Q: What does PBE0 give for rock-salt LaS (space group Fm-3m) (remark: without LO-TO splitting)?
A: The ω$_{max}$(Γ) is 265 cm⁻¹.

Task: estimate the OFR2 result for full-Heusler Ru$_2$VGe.
Answer: site-resolved spin magnetic moment of V 0.95 μB

Task: estimate the r2SCAN0 result for cubic CeSn$_3$ (space group Pm-3m, cubic).
Answer: magnetization M 0.26 μB per atom

Q: What does MS2 give for hcp Y (space group P6$_3$/mmc, hexagonal)?
A: The site-resolved spin magnetic moment of Y is 0.34 μB.

Task: estimate the HSE result for orthorhombic SiSe2 (space group Ibam).
Answer: mean atomic volume 37.0 Å³/atom
In experiments on it, the volume is 28.28 Å³/atom (diffraction).

Task: estimate the an optimally tuned hybrid with spin-orbit coupling result for Na2Te (space group Fm-3m) (on the r2SCAN+rVV10 structure).
Answer: calculated band gap E$_g$ 3.95 eV

Task: estimate the BLYP result for beta-NaFeO$_2$.
Answer: lattice constant a 5.790 Å, length of lattice vector b 7.095 Å and c-axis length 5.511 Å
Experiment gives NaFeO2 (Pna21) a = 5.672, b = 7.136, c = 5.377 Å (diffraction, on the paper's own axes).

Task: estimate the r2SCAN+D4 result for monoclinic Cs$_2$ZnGe$_3$S$_8$ (space group P2$_1$/c, monoclinic) (remark: it relaxed far from the starting structure).
Answer: lattice constant a 7.277 Å, length of lattice vector b 17.006 Å, c-axis length 15.377 Å and ∠(a, c) 125.37 deg

Q: What does QSGW give for hexagonal Hg$_3$AsS$_4$Br (space group P6$_3$mc, hexagonal) (using the r²SCAN-relaxed structure)?
A: The calculated minimum direct band gap is 3.31 eV.

Q: What does BLYP give for rhombohedral YbFe$_2$O$_4$ (space group R-3m, rhombohedral)?
A: The lattice constant a is 3.478 Å and the c-axis length is 25.808 Å.
As measured, YbFe2O4 (R-3m) has a = 3.45 Å.

Task: estimate the OFR2 result for pyrite-type MnTe$_2$.
Answer: mean atomic volume 24.2 Å³/atom
When it is measured, the volume is 27.89 Å³/atom (diffraction).

Task: estimate the BLYP result for palmierite-type Sr$_3$(PO$_4$)$_2$.
Answer: second-order elastic constant C$_{33}$ 148 GPa, second-order elastic constant C$_{44}$ 28.0 GPa and second-order elastic constant C$_{66}$ 30.5 GPa

Task: estimate the r2SCANh result for trigonal CaMg$_2$Bi$_2$ (space group P-3m1, trigonal).
Answer: calculated band gap E$_g$ 1.48 eV

Task: estimate the PBE0 result for pyrochlore Nd$_2$Zr$_2$O$_7$.
Answer: Debye temperature T$_D$ 537 K
When Nd2Zr2O7 (Fd-3m) is measured, the Debye temperature is 514 K (pyrochlore, powder, calorimetric, heat capacity).

Q: What does G₀W₀@HSE06 with spin-orbit coupling give for calcite-type VBO$_3$ (space group R-3c, rhombohedral) (lattice parameters and atomic positions from r2SCAN+U)?
A: The calculated band gap E$_g$ is 3.60 eV.

Q: What does AM05 give for L12-ordered CoPt$_3$?
A: The magnetization M is 0.70 μB per atom.
As measured, CoPt3 (Pm-3m) has a saturation moment per atom of 0.7 μB.

Task: estimate the SCAN result for A15 V$_3$Ge.
Answer: mean atomic volume 13.1 Å³/atom
Experimentally, V3Ge (Pm-3n) has a volume of 13.65 Å³/atom (diffraction).

Task: estimate the OFR2 result for trigonal PtSe$_2$ (space group P-3m1, trigonal).
Answer: lattice constant a 3.734 Å and c-axis length 5.209 Å
In the lab, it shows a = 3.72, c = 5.06 Å (CdI2 type (C6)).

Task: estimate the PET-OMat (a learned potential that was trained on PBE), at its own relaxed structure and not DFT's result for B2 ScIr (space group Pm-3m, cubic).
Answer: enthalpy of formation -1.02 eV per atom
In experiments on ScIr (Pm-3m), the formation enthalpy is -180 kJ/mol (give or take 0.031, by direct synthesis calorimetry).

Q: What does r2SCAN+rVV10 give for monoclinic Mg$_7$Si$_4$O$_{14}$(OH)$_2$ (space group C2, monoclinic)?
A: The orientation-averaged shear modulus G is 98.5 GPa, the polycrystalline elastic modulus E is 243 GPa and the isotropic Poisson's ratio is 0.232.

Task: estimate the vdW-DF2 result for monoclinic K$_2$EuSiSe$_5$ (space group P2$_1$/c, monoclinic).
Answer: lattice constant a 12.070 Å, length of lattice vector b 10.136 Å, c-axis length 9.107 Å and ∠(a, c) 90.38 deg

Task: estimate the MS2 result for yellow-phase CsSnI$_3$ (space group Pnma, orthorhombic).
Answer: calculated minimum direct band gap 2.41 eV

Task: estimate the r2SCANh result for zinc-blende GaP.
Answer: calculated band gap E$_g$ 2.32 eV
In the lab, it shows a band gap of 2.26 eV (approximate).

Task: estimate the AM05 result for fcc Ca (space group Fm-3m).
Answer: bulk modulus K 17 GPa
Experiment gives Ca (Fm-3m) a bulk modulus of 18.4 GPa (fcc).